* Ca₂ZnCd₃Ga₂Al₂ (No. 5): r²SCAN V/N 21.4 Å3/atom
* Ni₂Cu₂Al (No. 139), ε_biax = +1% in the (001) plane: EAM (force field) V/N 12.8 Å3/atom
* L10 CoPt (P4/mmm), +2.4% uniaxial strain along [110]: r²SCAN V/N 13.4 Å3/atom [expt.: unstrained CoPt (P4/mmm): volume = 13.34 Å³/atom (diffraction)]
* FrAlO₂ (No. 227): PET-MAD-S 1.6+D3(BJ) (machine-learned potential) V/N 17.3 Å3/atom
* W₃MoC₂Si₂ (No. 156): PET-OMat-S (machine-learned potential) V/N 12.9 Å3/atom
* Zr2N (R-3m): r²SCAN V/N 16.4 Å3/atom
* HfTe₂Se (No. 11): r²SCAN+rVV10 V/N 26.7 Å3/atom
* La₃Tl₃Se₂STe₃ (No. 8): HSE06 V/N 34.9 Å3/atom
* LiFeF₆ (No. 149): r²SCAN V/N 10.9 Å3/atom
* RbK₃N₄F₂ (No. 8), pressure: 5 GPa: PET-MAD-S 1.6 (machine-learned potential) V/N 16.6 Å3/atom
* PtNiCuAl3 (P3m1), +2.4% uniaxial strain along [1-100]: LDA V/N 12.8 Å3/atom
* Hg2Zn3S5 (R3m), +1% uniaxial strain along [11-20]: SevenNet-l3i5 (machine-learned potential) V/N 22.9 Å3/atom
* CdHg₂Zn₂Se₅ (No. 160): PBEsol V/N 26.0 Å3/atom
* Zn6S5Te (Cm), +1% uniaxial strain along [010]: r²SCAN+D4 V/N 20.8 Å3/atom
* AlIn3N4 (P-43m): r²SCAN V/N 14.1 Å3/atom
* A15 W: BEEF-vdW V/N 16.4 Å3/atom [expt.: volume = 16.42 Å³/atom (diffraction)]
* MgV₂O₆ (No. 12), ε_biax = +0.8% in the (001) plane: PBEsol (remark: doubtful: this method may have relaxed the cell to another structure than the given one) V/N 13.3 Å3/atom [expt.: unstrained MgV2O6 (C2/m): volume = 11.28 Å³/atom (diffraction)]
* HfTaNi₄Si₄ (No. 65), pressure: 15 GPa: r²SCAN+rVV10 V/N 12.1 Å3/atom
* CaPdRuSi₂ (No. 22): rev-vdW-DF2 V/N 17.1 Å3/atom
* AgInGa4Te2S2Se4 (P2): LDA V/N 25.2 Å3/atom
* In₂Al (No. 12): PET-OMAD-S (machine-learned potential) V/N 22.8 Å3/atom
* HgSnN₂ (No. 122): HSE06 V/N 15.9 Å3/atom
* Pb2SnGeAs4 (I-4): r²SCAN V/N 28.5 Å3/atom
* Cu₂VTeS₃ (No. 8): vdW-DF-cx V/N 21.7 Å3/atom
* V₂W₃C₅ (No. 38): r²SCAN+D3(BJ) V/N 9.9 Å3/atom
* LaSeO₃F (No. 2), uniaxial strain ε = -3% along [001]: r²SCAN V/N 18.4 Å3/atom
* CaPbCdO₂Br₂ (No. 8): PBEsol V/N 21.5 Å3/atom
* LiHgBiF₆ (No. 143): r²SCAN V/N 12.2 Å3/atom
* Y₂In₂SeS₅ (No. 1): PBEsol V/N 24.0 Å3/atom
* NaIO3 (R3c): PET-OMAD-S (machine-learned potential) V/N 15.1 Å3/atom [expt.: NaIO3 (Pna21): volume = 14.94 Å³/atom (diffraction)]
* RbY₂TlTe₄ (No. 187): SCAN+rVV10 V/N 35.6 Å3/atom
* SnGe₆Si (No. 156): PET-OMat-S (machine-learned potential) V/N 24.9 Å3/atom